Computed values

Q: What does MACE-MPA-0 (machine-learned potential) give for hexagonal Hf<sub>2</sub>P (No. 189) (biaxially strained by -1.5% in the (0001) plane)?
A: The volume is 17.6 A^3/atom.

Task: estimate the r2SCAN+D3(BJ) result for HgZn2Sn (F-43m) (at 4 GPa).
Answer: average Fermi velocity 12.35 10⁵ m/s

Task: estimate the PET-OMAD-S (machine-learned potential) result for In2Al3P2As3 (Cm) (+1.6% uniaxial strain along [001]).
Answer: volume 24.0 A^3/atom

Task: estimate the LDA result for CdZnW2O8 (P2) (+3% uniaxial strain along [010]).
Answer: electron band mass 1.59 m_0

Task: estimate the LDA result for trigonal WVN<sub>2</sub> (No. 156) (shear strain of +1.8% between the [1-100] and [11-20] directions).
Answer: mean nearest-neighbour distance 1.873 Å, minimum first-shell distance around W 1.956 Å and maximum distance from W to its first-shell neighbors 2.078 Å

Task: estimate the MS2 result for trigonal Ga<sub>3</sub>PAs<sub>2</sub> (No. 156).
Answer: calculated bandgap energy 1.33 eV

Q: What does r2SCAN give for a 2D sheet of WS<sub>2</sub> (tungsten disulphide) (uniaxial Δa/a<sub>0</sub> = +0.5%, with a the shortest lattice vector)?
A: The calculated bandgap energy is 1.84 eV.

Task: estimate the GLLB-SC result for monoclinic ordered Ga<sub>0.25</sub>Al<sub>0.75</sub>P<sub>0.5</sub>As<sub>0.5</sub> (No. 6) (uniaxial [001] strain of +2.4%).
Answer: calculated bandgap energy 1.95 eV

Q: What does PBE give for tetragonal CuAlSiSe<sub>4</sub> (No. 82) (biaxially strained by +3% in the (001) plane)?
A: The strain-induced change in total energy is 7.481 meV per atom and the direction-averaged in-plane stress σ<sub>ip</sub> (positive for tension) is 1.600 GPa.

Task: estimate the PBE result for tetragonal ScTaO<sub>4</sub> (scandium orthotantalate) (No. 115).
Answer: reciprocal of the direction-averaged inverse hole effective mass 1.304 m_0

Task: estimate the MACE-MPA-0 (machine-learned potential) result for trigonal ordered Ga<sub>1.5</sub>Al<sub>1.5</sub>NAs<sub>2</sub> (No. 156).
Answer: bulk modulus 75 GPa

Experiment gives GaS (P63/mmc) a volume of 21.57 Å³/atom (diffraction).
Task: estimate the PBEsol+D3 result for rhombohedral GaS (gallium monosulfide) (No. 166).
Answer: volume 21.0 A^3/atom

Q: What does PBEsol give for monoclinic GaAlO<sub>3</sub>?
A: The minimum first-shell distance around Al is 1.766 Å and the maximum distance from Al to its first-shell neighbors is 1.802 Å.

Task: estimate the LDA (VWN) result for LaCu4Ni (Cmmm) (-3% biaxial strain in the (001) plane).
Answer: average DOS within approximately ±0.2 eV of the Fermi level 0.532 states/eV per atom

Task: estimate the PET-OMat-S (machine-learned potential) result for CaFe2PbO6 (P4/mmm).
Answer: elastic constant C<sub>44</sub> 81.00 GPa, polycrystalline Poisson's ratio ν (Hill average) 0.259, longitudinal sound velocity v<sub>l</sub> (polycrystalline) 6.018 km/s, v<sub>t</sub> (polycrystal) 3.434 km/s and Debye temperature from elastic constants 500.6 K

Q: What does revPBE give for monoclinic ordered AlP<sub>0.75</sub>As<sub>0.25</sub> (No. 8) (uniaxial [010] strain of -2.4%)?
A: The electron band mass is 0.33 m_0.